Computed values

1. Mn2Mo3O8 (P63mc): r²SCAN+D3 (remark: D3 may have made this false) a-axis length 5.768 angstrom, length of lattice vector c 10.184 angstrom [experiment: a = 5.795, c = 10.265 Å (12 K, X-ray powder diffraction)]
2. CeCo3B2 (#191): HSE06+D3 a-axis length 5.127 angstrom, length of lattice vector c 2.861 angstrom [experiment: a = 5.057 Å (298 K)]
3. cobalt triantimonide skutterudite: B3LYP a-axis length 9.187 angstrom [experiment: a = 9.034 Å (skutterudite, 298 K)]
4. chromium gallium carbide (#194): AM05 a-axis length 2.825 angstrom, length of lattice vector c 12.382 angstrom [experiment: a = 2.885, c = 12.606 Å (295 K, powder XRD)]